r²SCAN+rVV10 gives Zn2Ga2S5 (P-3m1) (remark: doubtful: it includes the strain energy of another functional's geometry) a heat of formation of -0.8 eV/atom.
HLE17 gives KCd2GaSe4 (I-4) a mh* (harmonic average over directions) of 3.846 m0.
r2SCAN predicts that RhPt2Ge2 (P-3m1) has a lowest ω_opt(Γ) (< 0 if imaginary) of 46.16 cm^-1.
r2SCAN predicts that ZnTe (F-43m) (at 4 GPa) has a cell parameter a of 5.975 Å, a ρ_calc of 6.008 g/cm³, a nearest-neighbor distance averaged over all atoms of 2.587 Å, a shortest Zn nearest-neighbour distance of 2.587 Å, a longest Zn bond length in the first coordination shell of 2.587 Å and a (V − V0)/V0 of -6.645 %. In experiments on ZnTe (cubic, F-43m) at ambient pressure, a = 6.103 Å and the density is 5.636 g/cm³ (single crystal, 298 K).
HSE12+SOC predicts that MoRh2Zn (P4/mmm) has a density of states within about 0.2 eV of the Fermi energy of 0.413 states/eV per atom and a mean magnitude of the group velocity on the Fermi surface of 7.362 10⁵ m/s.
r2SCAN predicts that Ba3Br5Cl (Amm2) has a mean electronic dielectric constant ε∞ of 3.380 and a mean long-wavelength refractive index of 1.839.
LDA predicts that distrontium copper trioxide (Sr2CuO3) (Immm) (+2.4% (001) biaxial strain) has a density of states within about 0.2 eV of the Fermi energy of 0.116 states/eV per atom.
PBEsol predicts that Al5As3Sb2 (Imm2) (remark: doubtful) has a static εr of 13.
optB88-vdW gives CrB-type YGe (Cmcm) (remark: without LO-TO splitting) a maximum zone-center phonon frequency (no LO-TO splitting) of 200 cm^-1.
HSE06 gives GeSi7C2 (R3m) (-3% (0001) biaxial strain) a calculated electronic band gap of 0.0 eV.
r2SCAN predicts that VCrO2 (R-3m) (using the VMoO2 cell parameters) (remark: doubtful) has a lowest ω_opt(Γ) (< 0 if imaginary) of 150.5 cm^-1.
r2SCAN gives Ti7MnGe4 (C2/m) (-0.8% (001) biaxial strain) a density of states within about 0.4 eV of the Fermi energy of 0.684 states/eV per atom, an energy relative to the unstrained structure of 2.208 meV/atom and a mean in-plane stress (negative in compression) of -2.970 GPa.
M06 gives Rb2VMnF6 (Fm-3m) a net magnetization of 0.2 Bohr magnetons per atom.
PBEsol predicts that Li2CaOSe (P4/mmm) has a compression modulus of 65 GPa.
HSE06 predicts that ZnCd4SSe4 (Imm2) (sheared by +1.5% between the [100] and [010] axes) has a nearest-neighbor distance averaged over all atoms of 2.578 Å, a shortest Cd nearest-neighbour distance of 2.563 Å and a longest Cd bond length in the first coordination shell of 2.647 Å.
HSE06+D3 predicts that C2N2 (Pbca) (at 3 GPa) (remark: without LO-TO splitting) has a maximum zone-center phonon frequency (no LO-TO splitting) of 2511 cm^-1. Experimentally, C2N2 (Pbca) at ambient pressure has a highest zone-centre phonon of 2340 cm⁻¹ (20 K, Raman spectroscopy).